Formula	Symmetry	System	Method	Remark	Result	measured
Mg2SnGeO6	R3	biaxially strained by +1% in the (0001) plane	rSCAN	-	calculated band gap 3.41 eV	-
Sc3AlN4	Cmmm	+2% uniaxial strain along [001], other dimensions held	GGA-PBEsol	-	lowest optical phonon at the zone centre (negative if imaginary) 173.5 cm⁻¹	-
MnO (manganese monoxide)	I-4m2	biaxially strained by -1.5% in the (001) plane	DFT-LDA	-	magnetic moment 0.00 μB/atom	-
CrWO5	P4/n	-	r²SCAN	-	magnetic moment 0.29 μB/atom	-
HfTiGeSi3	C2	-0.5% [100] uniaxial strain	GGA-PBEsol	-	density of states within about 0.2 eV of the Fermi level 0.346 states/eV per atom; energy relative to the unstrained cell 0.289 meV/atom; uniaxial stress, positive in tension -1.356 GPa	-
Li4CoZnIn2	R3m	(10-10) biaxial strain, ε∥ = +1.6%, ε⊥ = 0	GGA-PBEsol	-	density of states within about 0.2 eV of the Fermi level 0.472 states/eV per atom; energy relative to the unstrained cell 3.274 meV/atom; mean in-plane stress, positive in tension 2.027 GPa	-
PbMgSe2	P3m1	lattice fixed to that of PbCdSe2	rev-vdW-DF2	doubtful	electron effective mass 0.47 m_e	-
CrPF	P-6m2	on the lattice of WPF	rev-vdW-DF2	-	magnetic moment 0.33 μB/atom	-
In2Al2N3P	Pmm2	-	GGA-PBE	-	density of states within about 0.2 eV of the Fermi level 0.077 states/eV per atom	-
HfAg	P4/nmm	-	r²SCAN	-	volume 19.2 Å³/atom	-
SiGe	Cm	biaxially strained by +1.6% in the (010) plane	GFN1-xTB (tight binding)	-	calculated band gap 0.25 eV	Si0.5Ge0.5 (alloy, amorphous): optical gap 1.43 eV (film, hydrogenated a-Si,Ge:H, about 50 at.% Ge, magnetron sputtered, Tauc plot)
L12 Pd3Au	-	-	GGA-PBE	-	density 13.45 g/cm³; mean distance to the nearest neighbour 2.825 Å; lattice constant a 3.995 Å; mean distance from the Au site to its 12 nearest neighbours 2.825 Å	-
PbCuTiO4	I4mm	-	GGA-PBE	-	density 6.985 g/cm³; mean distance to the nearest neighbour 2.044 Å; lattice constant a 3.683 Å; lattice constant c 13.41 Å; mean distance from the Pb site to its 8 nearest neighbours 2.872 Å	-
WMoO6	Cmmm	-	r²SCAN	-	electron effective mass 0.26 m_e	-
TaCoAl2	P4/mmm	-	GGA-PBE	doubtful	magnetic moment 0.10 μB/atom	-
GeSiS4	I-4	-1.5% uniaxial strain along [001]	mBJ	-	calculated band gap 3.21 eV	-
beta-cobalt monoaluminide	-	-	GGA-PBE	-	volume 11.6 Å³/atom	-
Si5GeN8	Pm	-	GFN1-xTB (tight binding)	-	hole mass (harmonic mean over directions) 1.679 m_e	-
Zn2SeTe	P3m1	+4.5% shear strain between [11-20] and [1-100]	GGA-PBE	-	energy relative to the unstrained cell 3.874 meV/atom; shear stress 1.043 GPa	-
γ-titanium monoaluminide	P4/mmm	-	r²SCAN	without LO-TO splitting	highest zone-center phonon 312 cm-1	-
Cs3Cl2Br	Immm	-3.6% [100] uniaxial strain	GGA-PBE	-	volume 45.6 Å³/atom	-
InAlP2	P-4m2	-1% uniaxial strain along [001]	GLLB-SC	-	calculated smallest direct gap 2.904 eV	In0.5Al0.5P (zincblende random alloy, F-43m): smallest direct gap 2.6 eV (film, low-temperature optical absorption)
In2Ga2SSe3	P3m1	-2% uniaxial strain along [11-20]	PBE+D3(BJ)	-	lattice constant a 3.843 Å; lattice constant c 16.36 Å; density 5.129 g/cm³; mean distance to the nearest neighbour 2.530 Å; shortest distance from S to its first shell of neighbours 2.406 Å; longest distance from S to its first shell of neighbours 2.432 Å	-
In2PAs	P-4m2	-	PET-OMAD-S (machine-learned potential)	-	volume 26.8 Å³/atom	-